{"compound": "Sc₅PdZn₄", "space_group": "No. 123", "method": "r2SCAN", "average volume per atom [A^3/atom]": 18.4}
{"compound": "C₁₃H₁₆ClN₃O₂S", "space_group": "No. 2", "method": "r²SCAN+rVV10", "average volume per atom [A^3/atom]": 9.6}
{"compound": "RuRhAl₂", "space_group": "No. 225", "method": "r2SCAN", "average volume per atom [A^3/atom]": 13.2}
{"compound": "Ba₃P₃O₁₀Cl", "space_group": "No. 29", "method": "r2SCAN", "average volume per atom [A^3/atom]": 16.7, "experimental value": "volume = 16.64 Å³/atom (293 K, diffraction)"}
{"compound": "Y₃Ru₂Tl", "space_group": "No. 123", "method": "r2SCAN", "average volume per atom [A^3/atom]": 22.1}
{"compound": "KCuZnS₂", "space_group": "No. 67", "method": "r2SCAN", "average volume per atom [A^3/atom]": 22.1}
{"compound": "(NO₂)IrF₆", "space_group": "No. 65", "method": "r²SCAN+rVV10", "average volume per atom [A^3/atom]": 12.4}
{"compound": "K4H3Br", "space_group": "P-3m1", "method": "r²SCAN+rVV10", "average volume per atom [A^3/atom]": 25.5}
{"compound": "Cs₂RbHgF₅", "space_group": "No. 71", "method": "r2SCAN", "average volume per atom [A^3/atom]": 22.9}
{"compound": "BaCo2P2", "space_group": "P3221", "method": "r2SCAN", "average volume per atom [A^3/atom]": 17.4}
{"compound": "Au₅SnSi", "space_group": "No. 123", "method": "r2SCAN", "average volume per atom [A^3/atom]": 18.5}
{"compound": "RbNa₂Ag₃Sb₂", "space_group": "No. 166", "method": "r²SCAN+rVV10", "average volume per atom [A^3/atom]": 27.2}